DFT results

| crystal | space group | system | theory | result | observed |
|---|---|---|---|---|---|
| monoclinic Al2GaN3 | No. 8 | - | DFT-PBEsol | theoretical lowest direct bandgap 3.148 eV | Al2GaN3 (alloy, P63mc): band gap 4.87 eV (film, optical transmittance and reflectance) |
| GeSe (germanium selenide) | - | two-dimensional crystal | DFT-PBEsol | E_vac − E_VBM 4.27 eV | - |
| orthorhombic Ni3Ir3WTi | No. 25 | - | DFT-PBE | ρ 15.26 g cm⁻³; mean nearest-neighbour distance 2.623 Å; lattice parameter along the a axis 3.696 Å; b 3.803 Å; c-axis lattice parameter 7.618 Å; mean distance between the iridium site and the 12 closest atoms 2.674 Å | - |
| monoclinic BiAgPCl | No. 6 | at 1.5 GPa | DFT-PBE | mean density of states in a window of roughly ±0.2 eV centred on E_F 0.207 states/eV per atom | - |